With r²SCAN, we obtain for antimony at the tellurium position in AsTeY [No. 62] (1 in 8) a lattice constant a of 18.32 Å, a lattice constant b of 4.072 Å, a lattice constant c of 4.101 Å, a mean distance from the doped site to its 5 nearest neighbours of 3.136 Å and a change in volume per atom of -0.737 %.
With DSH, we obtain for zirconium at the selenium position in O3SeSr [No. 62] (1 in 8) a calculated widest gap near the Fermi level of 6.980 eV and a calculated gap between filled and empty levels of 6.980 eV.
Calculations on a neutral oxygen interstitial in Cd3S4Se3Zn4 [No. 160] (42-atom cell) with LC-ωPBE yield a calculated widest gap near the Fermi level of 7.055 eV and a calculated gap between filled and empty levels of 7.055 eV.
With HSE, we obtain for indium at the vanadium position in LaO4V [No. 14] (25% In) a calculated widest gap near the Fermi level of 2.580 eV and a calculated gap between filled and empty levels of 2.580 eV. Experimentally, LaO4V (P21/c) has an optical gap of 3.4 eV (roughly, from a Tauc plot that assumes an indirect gap, at room temperature, by diffuse reflectance, on a polycrystal).
Calculations on a (110) slab of CdSb2Si [No. 122] (4.5 Å film) with WC yield a calculated smallest direct gap of 0.670 eV.
Calculations on a sheet of MoTe2 [P63mc] (1 layer) with rVV10 yield an ionization energy of 5.0 eV. In experiments on MoTe2 (P63/mmc), the ionisation energy is 4.9 eV ((0001) face, photoemission).
Calculations on a (001) slab of Ba2CaS3 [No. 71] (13.0 Å film) with sX-LDA yield an electron affinity of 1.5 eV.
Calculations on the neutral cadmium vacancy (site 5 of 5) in Cd5S6Zn [No. 6] (24-atom cell) with GGA-PBEsol (remark: doubtful: the moment doesn't fit the electron count, so bands are partly filled on this k-mesh) yield a net spin moment of the cell of 0.593 μB and a largest spin moment on one atom of 0.117 μB.
With HSE, we obtain for a neutral carbon interstitial in AlGeTa6 [No. 200] (32-atom cell) a density of states within about 0.4 eV of the Fermi level of 0.731 states/eV per atom.
Calculations on ordered Al0.25In0.75N [No. 38] with HSE yield a volume of 15 Å³/atom.
With HSE, we obtain for LuZn2 [Imma] a density of states within about 0.2 eV of the Fermi level of 0.382 states/eV per atom.
Calculations on Co6Fe6NiPt [No. 38] with EAM (force field) (remark: doubtful: the cell and its end members may not have kept one structure) yield an energy of mixing from Fe3Co3Ni and Fe3Co3Pt in the I4mm structure of 18.21 meV/atom.
With r²SCAN, we obtain for a (100) slab of AgCo2Ni [No. 139] (5.4 Å film) a surface energy of 1.8 J/m2.
With HISS, we obtain for a (100) slab of ClKMoO5P [No. 129] (12.9 Å film) an electron affinity of 3.9 eV.
With GGA-PBEsol, we obtain for Y substituting for Sc in ScHfPd6 [P63/mmc] (1 in 4) a density of states within about 0.4 eV of the Fermi level of 0.505 states/eV per atom.
Calculations on MoNi2Si3 [No. 160] with GGA-PBEsol yield a volume of 14 Å³/atom.